DFT results

Sc2InGaO6 in #146
functional: MACE-MPA-0 (machine-learned potential)
bulk modulus K: 166 GPa

MgZnCd4O6 in #156
functional: AM05
remark: doubtful: it includes the strain energy of another functional's geometry
ΔEf: -1.32 eV/atom

HgZnSeTe in R3m, (11-20) surface, 6.6 Å film
functional: PBE
calculated minimum direct energy gap: 1.160 eV

TiNb2Al9 in #12, neutral Al vacancy (site 2 of 5), supercell size: 36 atoms, reference: pure elements
functional: PBEsol
E_f: 2.90 eV

cuprite (red copper oxide), (111)-oriented surface, thickness t = 7.3 Å
functional: HSE03
ionization potential: 5.62 eV
measured: ionisation energy 5.78 eV ((111) face, 90 K, 6 eV laser photoemission)

tricopper germanide (Cu3Ge) in #187, neutral Cu vacancy (next to 12 Cu), 36-atom supercell
functional: PBEsol
average nearest-neighbor outward relaxation at the defect site: -0.020 Å
max. displacement of host atoms: 0.063 Å

TaNbN2 in P-6m2
functional: PET-OMAD-S (machine-learned potential)
lowest q = 0 optical phonon frequency ν_opt (minus sign if imaginary): 168.3 cm^-1

Li2BiNbO6 in #38
functional: PBE
V/N: 15.4 Å^3/atom

Si4Ge3C in #215, Ge-site As, 1/12 substitution
functional: PBE
substitution energy: 0.02 eV

AlBN2, film, in (11-20) orientation,, approximately 7 Å thick, {110} in cubic notation, with antimony replacing the outermost aluminum
functional: LDA
E_vac − E_CBM: 3.06 eV

HfTaC2(10-10) surface in #166, thickness t = 3.7 Å
functional: PBE
E_surf: 2.95 J/m2

Ta4N5 in I4/m, S substituting for N (5-fold site), 1 in 20
functional: PBEsol
lattice constant a: 6.852 Å
lattice parameter c: 4.311 Å
mean distance between the dopant and its 5 nearest neighbours: 2.428 Å
ΔV_atom/V_atom: 2.116 %